| compound | space group | case | theory | result | measured |
|---|---|---|---|---|---|
| hexagonal Fe₂Mo₃O₈ | P6₃mc | on the r2SCAN+U structure | HISS | calculated minimum direct band gap 3.01 eV | band gap 1.08 eV (300 K, ellipsometry) |
| triclinic Fe₂B₂O₅ | P-1 | on the r2SCAN+U structure | LC-ωPBE | calculated band gap 9.44 eV | band gap 3.6 eV (absorption edge from diffuse reflectance) |
| orthorhombic Bi₂Fe₄O₉ | Pbam | - | HSEsol | calculated band gap 3.49 eV | optical gap 2.13 eV (mullite-type, powder, direct transition, calcined above 873 K, diffuse reflectance) |
| hemimorphite (Zn₄Si₂O₇(OH)₂·H₂O) | - | - | revPBE | C33 109 GPa; C44 17.5 GPa; C66 24.2 GPa | - |
| monoclinic H₃PO₄ | P2₁/c | - | DFT-PBE | formation enthalpy -1.53 eV per atom | formation enthalpy -1279 kJ/mol (298.15 K) |
| rhombohedral Na₂SrGeS₄ | R3c | - | optB88-vdW | volume per atom 23.3 Å³ per atom | volume 23.15 Å³/atom (296 K, diffraction) |
| monoclinic RbBiGeS₄ | P2₁/c | - | r2SCANh | formation enthalpy -0.76 eV per atom | - |
| monoclinic K₃Ta₂AsS₁₁ | Cc | on the r2SCAN structure | CAM-B3LYP | calculated band gap 5.60 eV | optical gap 2.21 eV (powder, electronic absorption spectroscopy) |
| dolerophanite (Cu₂O(SO₄)) | - | - | r2SCAN+D3 | formation enthalpy -1.09 eV per atom | formation enthalpy -927.6 kJ/mol (298 K) |
| strontiofluorite (SrF₂) | - | - | BEEF-vdW | formation enthalpy -4.11 eV per atom | formation enthalpy -289 kcal/mol (298 K) |
| beta-CdTeO₃ | Pnma | - | B3LYP | calculated band gap 4.23 eV | CdTeO3 (phase not stated): band gap 3.9 eV (direct) |
| monoclinic InCl₃ | C2/m | - | rev-vdW-DF2 | lattice parameter along the a axis 6.451 angstrom; lattice parameter b 11.159 angstrom; length of lattice vector c 6.306 angstrom; unit cell parameter beta 109.52 deg | a = 6.415, b = 11.09, c = 6.292 Å (229.99 K, X-ray diffraction, on the paper's own axes) |